DFT-PBEsol predicts that the tantalum titanium carbide Ta2TiC3 (#139) has a resistivity ρ at 300 K of 14.5 uOhm cm.
DFT-r2SCAN predicts that bcc Ba (at 1.5 GPa) has a resistivity ρ at 300 K of 24.7 uOhm cm. Experiment gives Ba (bcc, Im-3m) at ambient pressure a resistivity of 36 μΩ cm (273 K).
DFT-PBEsol gives the Ba-Au compound BaAu2 (#191) (+1% biaxial strain in the (10-10) plane, other dimensions held) a resistivity ρ at 300 K of 19.2 uOhm cm.
DFT-PBEsol gives B2 ScAg (#221) (at 10 GPa) (remark: doubtful) a resistivity ρ at 300 K of 19.4 uOhm cm.
DFT-PBEsol gives L10 PtZn (#123) a resistivity ρ at 300 K of 3.1 uOhm cm.
DFT-PBEsol gives hcp Cd (#194) a resistivity ρ at 300 K of 7.8 uOhm cm. As measured, it has a resistivity of 7.4 μΩ cm (hcp).
DFT-r2SCAN gives Pt2Si (I4/mmm) (+1% biaxial strain in the (001) plane) a resistivity ρ at 300 K of 4.7 uOhm cm. In the lab, Pt2Si (I4/mmm) shows a resistivity of 35.2 μΩ cm (film, 295 K, four-point probe).
DFT-PBEsol predicts that inverse perovskite Sc3InN has a resistivity ρ at 300 K of 19.2 uOhm cm.
DFT-r2SCAN predicts that kotulskite (PdTe) (P63/mmc) has a resistivity ρ at 300 K of 27.2 uOhm cm. Measurements on it find a resistivity of 61.7 μΩ cm (NiAs-type hexagonal, single crystal, 300 K, four-probe resistivity).
DFT-PBEsol predicts that B2 MgAg (#221) has a resistivity ρ at 300 K of 3.8 uOhm cm. Measurements on it find a resistivity of 4.873 μΩ cm.
DFT-PBEsol predicts that the aluminum niobium carbide AlNbC2 (#187) (remark: doubtful) has a resistivity ρ at 300 K of 50.4 uOhm cm.
DFT-r2SCAN gives Mo2 P1 Si1 (#187) a resistivity ρ at 300 K of 17.7 uOhm cm.
DFT-r2SCAN gives rocksalt LaS (at 0.5 GPa) a resistivity ρ at 300 K of 17.7 uOhm cm. Measurements on LaS (cubic, Fm-3m) at ambient pressure find a resistivity of 25 μΩ cm.
DFT-PBEsol predicts that C1 N2 Nb4 (#139) has a resistivity ρ at 300 K of 34.0 uOhm cm.
DFT-r2SCAN gives Cu (Fm-3m) (at 16 GPa) a resistivity ρ at 300 K of 1.4 uOhm cm. Measurements on Cu (Fm-3m) at ambient pressure find a resistivity of 1.67 μΩ cm (pure copper).
DFT-PBEsol gives the Ru-Al compound Ru2Al3 (#139) a resistivity ρ at 300 K of 8.8 uOhm cm.